{"formula": "Al₈Cu₂Ni₃Rh₃", "sg": "P4/mmm", "case": "neutral nickel antisite on the copper site, 32-atom simulation cell", "xc": "HSE06", "average DOS within approximately ±0.4 eV of the Fermi level [states/eV per atom]": 0.288}
{"formula": "MnCsBr₃", "sg": "P6₃/mmc", "xc": "r2SCAN", "remark": "not the ground state", "mean atomic volume [Å^3/atom]": 33.4, "measured": "volume 32.76 Å³/atom (diffraction)"}
{"formula": "Au5BiS4", "sg": "P-1", "xc": "HSE06", "calculated band gap [eV]": 0.64}
{"formula": "chalcopyrite GaCuTe₂", "case": "substitutional zirconium on the copper site, 1 of 8 replaced", "xc": "HSE06", "remark": "doubtful: the moment doesn't fit the electron count, so bands are partly filled on this k-mesh", "calculated largest E_g near the Fermi energy [eV]": 0.216, "calculated HOMO-LUMO gap [eV]": 0.000, "total magnetic moment per cell [μ_B]": 1.991, "largest local magnetic moment (spin contribution) [μ_B]": 0.977, "measured": "undoped GaCuTe2 (I-42d): band gap 1.2 eV"}
{"formula": "In₄Pd₅Zr (1 1 0)", "sg": "P4/mmm", "case": "9.4 Å thick film", "xc": "optB88-vdW", "remark": "doubtful: it includes the strain energy of another functional's geometry", "specific surface energy [J/m2]": 0.98}
{"formula": "VBaS₃", "case": "(110)-oriented film, ≈11-Å-thick layer", "xc": "PBEsol", "average DOS within approximately ±0.2 eV of the Fermi level [states/eV per atom]": 0.645, "spin polarization P close to the Fermi level [%]": 69.31, "largest local magnetic moment (spin contribution) [μ_B]": 0.663}
{"formula": "SrLaAgSTe2", "sg": "Cmcm", "case": "(010) surface, 7.2 Å film", "xc": "HISS", "EA [eV]": 2.66}
{"formula": "NiPt₉Si₅", "sg": "I-4m2", "case": "neutral hydrogen in an interstitial position, 30-atom simulation cell, with respect to the elemental phases", "xc": "r2SCAN", "remark": "doubtful", "defect formation enthalpy ΔH_f [eV]": 1.34}
{"formula": "ZnRhIrSi", "sg": "F-43m", "xc": "HSE06", "remark": "doubtful: it includes the strain energy of another functional's geometry", "enthalpy of formation [eV per atom]": -0.70}
{"formula": "Fe₂CaSiP", "sg": "I4mm", "case": "neutral missing calcium atom, 25-atom simulation cell, with respect to the elemental phases", "xc": "HSE06", "remark": "doubtful: it includes the strain energy of another functional's geometry", "defect formation enthalpy ΔH_f [eV]": -4.57}
{"formula": "GeO", "case": "substitutional sulfur on the oxygen site in a sheet, 1 of 16 replaced", "xc": "PBEsol", "remark": "doubtful", "valence band maximum below the vacuum level [eV]": 5.59}
{"formula": "alpha-Po (3 1 1)", "case": "8.0 Å thick film", "xc": "HSE12", "calculated band gap [eV]": 0.00, "measured": "bulk Po (Pm-3m): band gap 0 eV (metallic, no gap)"}
{"formula": "Co4IrPtPd2Si4", "sg": "I-42m", "xc": "OFR2", "remark": "doubtful: it includes the strain energy of another functional's geometry", "enthalpy of formation [eV per atom]": -0.41}
{"formula": "Ga₄N₃As (0 1 0)", "sg": "Cm", "case": "6.7 Å thick film", "xc": "PBEsol", "EA [eV]": 4.26}
{"formula": "Zn₂RhHf", "sg": "Cmm2", "xc": "r2SCAN", "remark": "doubtful: two programs disagree under PBEsol", "lattice constant a [Å]": 4.463, "length of lattice vector b [Å]": 4.461, "lattice parameter c [Å]": 6.331}
{"formula": "perovskite SrHfS3", "sg": "Pnma", "case": "Sc substituting for Sr, 1 in 8", "xc": "r2SCAN+rVV10", "remark": "doubtful", "substitution energy [eV]": 1.54}
{"formula": "HfZr2Pd4As4", "sg": "P1", "case": "neutral Zr vacancy (5-fold site), 33-atom cell, from the pure elements", "xc": "PET-OMat-S (machine-learned potential)", "defect formation enthalpy ΔH_f [eV]": 2.66}
{"formula": "In₃PAsSb", "sg": "P-4m2", "xc": "r2SCAN", "lattice constant a [Å]": 4.381, "lattice parameter c [Å]": 18.53}
{"formula": "Mg₄RbSb₃", "sg": "P4/mmm", "xc": "HSE06", "calculated largest E_g near the Fermi energy [eV]": 1.339, "calculated HOMO-LUMO gap [eV]": 1.339}
{"formula": "Co₂Ge₃", "case": "(010)-oriented film, about 10 Å thick, with silicon in place of the outermost germanium", "xc": "vdW-DF3-opt1", "vacuum work function [eV]": 4.75}
{"formula": "AlLiCs₂Cl₆", "sg": "P-3m1", "case": "substitutional tin on the aluminum site, 25% Sn substitution", "xc": "r2SCAN50", "remark": "doubtful", "calculated largest E_g near the Fermi energy [eV]": 3.529}
{"formula": "SnHfS₄", "sg": "C2/c", "case": "2D sheet, N = 2 layers", "xc": "rVV10", "EA [eV]": 5.92}
{"formula": "Zr₂Hf₃N₅", "sg": "I4/mmm", "case": "substitutional carbon on the nitrogen site (next to 1 Hf and 5 Zr), 1 of 25 replaced", "xc": "r2SCAN+D3(BJ)", "remark": "doubtful: it includes the strain energy of another functional's geometry", "substitution energy [eV]": 1.49}
{"formula": "Ga₂CaBa₂P₄", "sg": "C2/m", "xc": "HSE06", "average distance between Ga and its 4 nearest neighbours [Å]": 2.447}